First-principles data

Experimentally, ZrO2 (P21/c) has a band gap of 5.5 eV.
Q: What does PBEsol0 give for monoclinic ZrO2?
A: The computed energy band gap is 5.90 eV.

Q: What does DFT (LDA) give for V2Re (P-3m1)?
A: The computed energy band gap is 0.00 eV.

Q: What does hybrid DFT (HSE06) give for orthorhombic Nb3PtN (Pmmm)?
A: The computed energy band gap is 0.00 eV.

Task: estimate the hybrid DFT (HSE06) result for rhombohedral Hg2Zn4S5Se (R3m) (+1% biaxial strain in the (0001) plane).
Answer: computed energy band gap 1.55 eV